formula & symmetry & system & theory & vacuum work function [eV] & experiment \\
\hline
rock-salt YSe & Fm-3m & (001) surface, 8.5 Å film & optB86b-vdW & 2.76 & - \\
orthorhombic nickel monogermanide(010) & - & 3.5 Å film & DFT (LDA) & 5.10 & - \\
tetragonal PtCu₂(001) & I4/mmm, No. 139 & 4.9 Å film & DFT (PBEsol) & 4.45 & - \\
CuSe2 & Pnnm & (010) surface, 12.5 Å film & r2SCAN+rVV10 & 5.30 & - \\
KNaAu2 & P4/mmm & (110) surface, 10.7 Å film & DFT (LDA) & 3.16 & - \\
FeSi-type ZrSb(001) & - & 11.2 Å film & BLYP & 3.44 & - \\
WC-type NbN & P-6m2 & (11-20) surface, 7.3 Å film & DFT (PBEsol) & 4.12 & NbN (phase not stated): work function 3.92 eV \\
B2 CoFe(110) & - & 10.1 Å film & DFT (PBE) & 4.84 & - \\
orthorhombic InAlBi₂(010) & Amm2, No. 38 & 9.1 Å film & DFT (PBEsol) & 4.34 & - \\
hexagonal Pt₃In₂(0001) & P6₃/mmc, No. 194 & 13.7 Å film & DFT (PBE) & 4.82 & - \\
orthorhombic TaWSi₄(010) & Cmmm, No. 65 & 15.9 Å film & DFT (PBEsol) & 4.27 & - \\
orthorhombic tungsten telluride & Pmn2₁, No. 31 & 2D sheet, 1 layer & DFT (LDA) & 4.57 & WTe2 (Pmn21): work function 4.9 eV ((001) face, laser ARPES) \\